Calculated properties

formula; symmetry; case; theory; result; measured
HgS (mercuric sulfide); I4/mmm, no. 139; -; rev-vdW-DF2; volume 21.2 A^3/atom; HgS (F-43m): volume = 25.05 Å³/atom (diffraction)
GeSi₂O₆; C2, no. 5; +1.2% equibiaxial strain in (001); SevenNet-l3i5 (machine-learned potential); volume 13.9 A^3/atom; -
Pd4GeSn; P-6m2; -; r²SCAN; density of states N(E) averaged over approximately EF ± 0.2 eV 0.443 states/eV per atom; -
Mg₂Zn₂Si₄P₃N₅; P1, no. 1; under uniaxial strain of +2% in the [100] direction; GGA-PBE; "cell parameter a 5.466 Å; b lattice parameter 5.970 Å; c lattice constant 6.862 Å; ρ_calc 3.373 g cm⁻³; mean NN distance 1.950 Å; distance from phosphorus to the closest atom in its first coordination shell 2.221 Å"; -